{"compound": "ordered Zr0.5Ti1.5B", "space_group": "P-1", "system": "(100)-plane biaxial strain: -1.5%", "method": "HSE", "volume [Å³ per atom]": 14}
{"compound": "CaAu2Sn7", "space_group": "I4/mmm", "method": "GGA-PBEsol", "density of states within about 0.2 eV of the Fermi level [states/eV per atom]": 0.492}
{"compound": "Sc4AsTeSeS", "space_group": "P2/m", "method": "r²SCAN", "density of states within about 0.4 eV of the Fermi level [states/eV per atom]": 0.466}
{"compound": "MnPd4Pt", "space_group": "C2/m", "system": "+3% biaxial strain in (001), no Poisson relaxation", "method": "PBEsol+DMFT", "largest lasting moment of a d shell in the paramagnet [μB]": 4.156, "largest instantaneous moment of a d shell [μB]": 4.227}
{"compound": "C6H10Cl4N4Ni", "space_group": "P-1", "method": "RS-DDH", "calculated band gap [eV]": 5.4}
{"compound": "Nb10Pb7", "space_group": "P-31m", "method": "r²SCAN", "elastic constant C33 [GPa]": 134.9, "elastic constant C44 [GPa]": 51.73, "Poisson's ratio (Hill average)": 0.324, "longitudinal speed of sound in a polycrystal [km/s]": 3.941, "transverse speed of sound in a polycrystal [km/s]": 2.011, "elastic Debye temperature [K]": 242.3}
{"compound": "Ni6HfGe4", "space_group": "P-6m2", "method": "GGA-PBEsol", "elastic constant C33 [GPa]": 267.8, "elastic constant C44 [GPa]": 78.14, "Poisson's ratio (Hill average)": 0.350, "longitudinal speed of sound in a polycrystal [km/s]": 5.270, "transverse speed of sound in a polycrystal [km/s]": 2.533, "elastic Debye temperature [K]": 362.2}
{"compound": "C18H14O2S2", "space_group": "P-1", "method": "SevenNet-l3i5+D3(BJ) (machine-learned potential)", "volume [Å³ per atom]": 10, "measured": "volume 10.94 Å³/atom (293 K, diffraction)"}
{"compound": "MgCoAu2B", "space_group": "P4/mmm", "system": "using the MgCoCu2B cell parameters", "method": "PBEsol+DMFT", "largest lasting moment of a d shell in the paramagnet [μB]": 0.372, "largest instantaneous moment of a d shell [μB]": 1.338, "mass enhancement of the quasiparticles": 1.511}
{"compound": "Ni3Sb2", "space_group": "Ibam", "method": "HSE", "density of states within about 0.2 eV of the Fermi level [states/eV per atom]": 0.352}
{"compound": "InGa6N4Sb3", "space_group": "Cm", "method": "PET-OMat-S (machine-learned potential)", "volume [Å³ per atom]": 19}
{"compound": "HfN", "space_group": "P63/mmc", "system": "started as NiAs type", "method": "MACE-MPA-0 (machine-learned potential)", "volume [Å³ per atom]": 12, "measured": "HfN (Fm-3m): volume 11.53 Å³/atom (diffraction)"}
{"compound": "KMnBiCl6", "space_group": "P312", "system": "spins ferromagnetic", "method": "LAK", "remark": "doubtful: it includes the strain energy of another functional's geometry", "formation energy [eV per atom]": -1.7}
{"compound": "ordered Ge2.5Si0.5C2", "space_group": "Imm2", "system": "pressurized to 3 GPa", "method": "r²SCAN", "longest distance from Ge to its first shell of neighbours [Å]": 2.445, "change in volume [%]": -2.245}
{"compound": "B2 strontium telluride", "system": "pressurized to 1 GPa", "method": "r²SCAN", "hole mass (harmonic mean over directions) [m_e]": 0.274, "median energy of the optical transitions [eV]": 4.808}
{"compound": "BaTi2AlO6", "space_group": "Cm", "system": "+2% uniaxial strain along [001]", "method": "r²SCAN", "calculated band gap [eV]": 0.3}